{"formula": "tetragonal ordered Hf₀.₅Ti₀.₅O₂ (100)", "sg": "P-42₁m", "case": "7.0 Å film", "xc": "PBE", "remark": "doubtful: it includes the strain energy of another functional's geometry", "surface energy per unit area [J/m^2]": 1.0}
{"formula": "Ti3Ta3Al2C4", "sg": "P-3m1", "case": "Ga substituting for Al, 16.7% Ga", "xc": "LDA", "electronic density of states near the Fermi level (within about 0.4 eV) [states/eV per atom]": 0.298}
{"formula": "CaC2", "sg": "I4/mmm", "case": "(001) surface, 6.3 Å film", "xc": "r2SCAN", "conduction band minimum below the vacuum level [eV]": 3.6}
{"formula": "orthorhombic FeCoPt₂ (110)", "sg": "Pmmm", "case": "8.8 Å film", "xc": "PBE", "remark": "doubtful", "electronic density of states near the Fermi level (within about 0.2 eV) [states/eV per atom]": 0.962, "DOS spin polarization near EF [%]": -55.63, "maximum spin magnetic moment on a single atom [μB]": 3.120}
{"formula": "GeSb2Te4", "sg": "R3m", "case": "sheet, 1 layer", "xc": "r2SCAN", "remark": "doubtful", "ionization potential [eV]": 4.6}
{"formula": "monoclinic MoReS₂Se₂", "sg": "Cm", "case": "2D form, 1 layer", "xc": "optB88-vdW", "remark": "doubtful", "E_vac − EF [eV]": 4.8}
{"formula": "hexagonal Mg₂Sn", "sg": "P-62m", "measured": "Mg2Sn (Fm-3m): formation enthalpy = -75 kJ/mol (experimental value quoted from earlier work)", "xc": "LDA", "formation energy [eV per atom]": -0.1}
{"formula": "rhombohedral ordered In₀.₆Al₀.₄P₀.₆As₀.₄ (11-20)", "sg": "R3m", "case": "8.3 Å film", "xc": "PBE", "conduction band minimum below the vacuum level [eV]": 3.9}
{"formula": "YScInGaN4", "sg": "P2/m", "xc": "LDA", "Hill-averaged shear modulus GH [GPa]": 82.53, "Young's modulus (Voigt–Reuss–Hill average) [GPa]": 217.7, "maximum zone-centre vibrational frequency of the computational cell [cm^-1]": 660.4, "Hill-averaged Poisson ratio": 0.319, "longitudinal wave speed cL in a polycrystal [km/s]": 6.838, "transverse sound velocity vt of the polycrystalline aggregate [km/s]": 3.526}
{"formula": "trigonal MgBe₂As₂ (11-20)", "sg": "P-3m1", "case": "11.3 Å film", "xc": "LDA", "ionization potential [eV]": 4.8}
{"formula": "NbWS₄", "case": "2D form", "xc": "PBE", "E_vac − EF [eV]": 5.9}
{"formula": "Cr₂GaC MAX phase (10-10)", "case": "4.9 Å film", "xc": "r2SCAN", "net magnetization [μ_B/atom]": 1.0}
{"formula": "monoclinic ZnSiO₃", "sg": "C2/m", "xc": "PBEsol", "Zn–neighbour distance averaged over the 4 closest atoms [Å]": 1.956}
{"formula": "trigonal ordered Cs₀.₅K₀.₅Br (11-20)", "sg": "P-3m1", "case": "9.4 Å film", "xc": "vdW-DF2", "conduction band minimum below the vacuum level [eV]": 1.7}
{"formula": "rock-salt MgO", "measured": "band gap = 7.83 eV (rock salt)", "xc": "HSE06", "theoretical E_gap [eV]": 6.2}
{"formula": "trigonal Cs₂ZrF₆ (10-10)", "sg": "P-3m1", "case": "5.4 Å film", "xc": "SevenNet-0+D3(BJ) (machine-learned potential)", "surface energy per unit area [J/m^2]": 0.3}
{"formula": "trigonal SrMg₂FeH₈ (10-10)", "sg": "P-3m1", "case": "7.8 Å film", "xc": "HSE06", "remark": "doubtful", "theoretical min. direct gap [eV]": 4.039}
{"formula": "PtBi2", "sg": "I4/mmm", "case": "(100) surface, 5.1 Å film", "xc": "PBE", "electronic density of states near the Fermi level (within about 0.2 eV) [states/eV per atom]": 0.534}
{"formula": "Au2Cu", "sg": "P-3m1", "case": "(0001) surface, 6.7 Å film", "xc": "PBE", "remark": "doubtful", "electronic density of states near the Fermi level (within about 0.2 eV) [states/eV per atom]": 0.328}
{"formula": "hexagonal ordered Ge₁.₅Si₁.₅N₄", "sg": "P-6", "case": "Bi on the Ge site, 1 in 6", "xc": "PET-OMat-S (machine-learned potential)", "substitution energy [eV]": 5.0}
{"formula": "monoclinic ordered In₀.₂Ga₀.₄Al₀.₄As (010)", "sg": "Cm", "case": "8.2 Å film", "xc": "PBE", "ionization potential [eV]": 5.1}
{"formula": "rhombohedral CdPSe₃", "sg": "R-3", "case": "2D form, 2 layers", "xc": "HSE06", "theoretical min. direct gap [eV]": 2.466}
{"formula": "rhombohedral PtNiTe₂", "sg": "R3m", "xc": "LDA", "min. optical phonon freq. at Γ (imag. as negative) [cm^-1]": 85.30}
{"formula": "orthorhombic PdNiGe", "sg": "Pmn2₁", "xc": "MACE-MPA-0 (machine-learned potential)", "Hill-averaged shear modulus GH [GPa]": 25.82, "Young's modulus (Voigt–Reuss–Hill average) [GPa]": 72.25, "Hill-averaged Poisson ratio": 0.399, "longitudinal wave speed cL in a polycrystal [km/s]": 4.011, "transverse sound velocity vt of the polycrystalline aggregate [km/s]": 1.643, "Debye temperature derived from elastic moduli [K]": 231.1}
{"formula": "rhombohedral Mg₂AsCl (11-20)", "sg": "R3m", "case": "6.5 Å film", "xc": "HSE06", "theoretical min. direct gap [eV]": 1.317}
{"formula": "WTe₂", "case": "Re on the W site in a sheet, 1 in 12", "xc": "PBEsol", "remark": "doubtful", "substitution energy [eV]": 1.0}
{"formula": "orthorhombic HfSiO₄", "sg": "Cmmm", "measured": "HfSiO4 (amorphous): band gap = 6.0 eV", "xc": "PBE", "theoretical E_gap [eV]": 1.8}
{"formula": "GeSiO4", "sg": "C2221", "case": "(110) surface, 10.0 Å film", "xc": "PBE0@PBE", "theoretical min. direct gap [eV]": 6.498}
{"formula": "rhombohedral NiTiCl₆", "sg": "R3", "case": "2D form, 2 layers", "xc": "rev-vdW-DF2", "average distance from each atom to its closest neighbor [Å]": 2.354, "thickness t measured between outermost atomic centres [Å]": 8.463, "mean interlayer d-spacing [Å]": 5.748}
{"formula": "BaFeO3", "sg": "Pm-3m", "measured": "BaFeO3 (R3m): volume = 13.08 Å³/atom (293 K, diffraction)", "xc": "PBEsol", "average volume per atom [Å³/atom]": 12}
{"formula": "tetragonal Fe₃Ni₂ (110)", "sg": "I4/mmm", "case": "3.5 Å film", "xc": "PBEsol", "net magnetization [μ_B/atom]": 2.0}
{"formula": "rhombohedral ordered HgS₀.₅Te₀.₅ (11-20)", "sg": "R3m", "case": "8.7 Å film", "xc": "PBE", "ionization potential [eV]": 5.2}